First-principles data

* Ni₂Cu₄SiGeO₁₀ (Cm), +0.75% uniaxial strain along [001]: DFT-r2SCAN volume 11.5 Å³/atom
* Ta₂SnS₂Se₄ (P3m1): rev-vdW-DF2 volume 23.0 Å³/atom
* wurtzite ZnS: DFT-HSE06 volume 20.0 Å³/atom [observed: volume = 19.81 Å³/atom (diffraction)]
* RhFeNd₂O₆ (P4/mmm): DFT-PBEsol volume 11.4 Å³/atom
* Al₂GaIn₅N₂P₆ (Cm), -2% uniaxial strain along [001]: DFT-r2SCAN volume 20.8 Å³/atom
* RuNiSmGe₂ (I4̄m2), at 1.5 GPa: DFT-r2SCAN (remark: doubtful: the cells may be in different spin or electronic states, so their differences needn't come from the stated change) volume 17.3 Å³/atom
* COS (R3m): DFT (LDA) volume 17.8 Å³/atom
* La2Ta2C3 (C2/m): DFT-r2SCAN volume 17.6 Å³/atom
* Fe3Sn (P63/mmc), -0.5% biaxial strain in the (10-10) plane: DFT-HSE06 (remark: doubtful) volume 14.7 Å³/atom [observed: unstrained Fe3Sn (P63/mmc): volume = 13.98 Å³/atom (diffraction)]
* Cs₄Ag₂PBi (Amm2): MS0 volume 40.4 Å³/atom
* Ru₅Ir (Cmmm), at 3 GPa: MACE-MPA-0 (machine-learned potential) volume 14.0 Å³/atom
* AgSbTe (Pnma): SG4 volume 31.8 Å³/atom